DFT (r2SCAN) run on NaLiSO4 (P212121) (remark: without LO-TO splitting) finished: highest Γ-point phonon frequency = 1184 cm⁻¹
DFT (r2SCAN) run on CuCl (P3121), temperature: 600, doping: 21 finished: best-axis power factor S²σ at optimal electron doping at 600 K for a relaxation time of 10 fs = 11.7 μW/(cm K²), hole transport effective mass at 600 K and a carrier density of 10²¹ cm⁻³ = 4.87 mₑ, Nv*K* at 600 K for a hole density of 10²¹ cm⁻³ = 1.4, p-type PF_max (best axis, 600 K, τ = 10 fs) = 52.1 μW/(cm K²)
DFT (r2SCAN) run on PtMg2 (Pnma) finished: heat of formation = -0.7 eV per atom; vs experiment: PtMg2 (I4/mcm): formation enthalpy = -195.6 kJ/mol (powder, 298 K, solution calorimetry in tin)
r²SCAN+rVV10 run on TaIn2BrF6 (P-3) finished: calculated density = 4.83 g/cm^3, energy above the convex hull of competing phases = 41 meV/atom, cohesive energy (E_coh) = 4.67 eV per atom
r²SCAN, of the electrons alone, at long wavelengths run on Cd2Sb3I (C2/c) finished: linear birefringence = 0.252, refractive index = 3.311
DFT-PBEsol run on BiHgNa (F-43m) finished: phonon-limited resistivity along the most conductive direction at 300 K, including spin-orbit coupling = 32.06 μΩ cm, ρ_max/ρ_min over crystal directions (SOC included) = 1, phonon-limited resistivity at 77 K from the Ziman formula, including spin-orbit coupling = 7.13 μΩ cm, phonon-limited (1/ρ)(dρ/dT) at T = 300 K (with SOC) = 0.34 % per K, Drude electron collision time at 300 K with spin-orbit effects included = 31.6 fs, PBEsol plasma energy including spin-orbit coupling = 2.20 eV
r²SCAN with independent particles and HSE06's gap, at 532 nm run on K3B6O10Cl (R3m), gap: HSE06, wavelength: 532, thickness: 500 finished: refractive index at 532 nm (for photon energies below the direct gap) = 1.58, birefringence at 532 nm (if below the direct band gap) = 0.041
a switching path (energies and Berry phases in r²SCAN+rVV10) run on AlO(OH) (Pmn21) finished: ideal polarisation reversal field = 20.4 MV/cm
DFT-PBEsol run on LiPt2 (Fd-3m) finished: phonon-limited resistivity along the most conductive direction at 300 K = 14.94 μΩ cm, ratio of the resistivity along the least conductive direction to that along the most conductive = 1.00, phonon-limited electrical resistivity at 77 K from the Ziman formula = 3.05 μΩ cm, temperature coefficient of resistivity (TCR) due to electron-phonon scattering at 300 K = 0.35 % per K, Drude scattering time τ at 300 K = 10.5 fs, Drude plasma frequency ωp from PBEsol = 5.58 eV
a calculation of effective masses (r²SCAN on HSE06's structure, without spin-orbit coupling) run on Sn2La3Na3Se8 (C2) finished: mean hole effective mass mh* = 0.26 mₑ, electron effective mass for density of states calculations = 0.61 mₑ, minimum directional electron effective mass = 0.22 mₑ, maximum directional electron effective mass = 4.23 mₑ, splitting between the lowest and next conduction bands at the conduction band minimum = 0.17 eV, DOS effective mass md* for holes = 0.87 mₑ
r²SCAN+rVV10 run on ZnPb2O2I2 (C2/m) finished: calculated density = 7.61 g/cm^3, energy above the convex hull of competing phases = 52 meV/atom, cohesive energy (E_coh) = 3.49 eV per atom
r²SCAN+rVV10 run on AuBaSF (P4/nmm) finished: total magnetic moment per atom = 0.0 Bohr magnetons per atom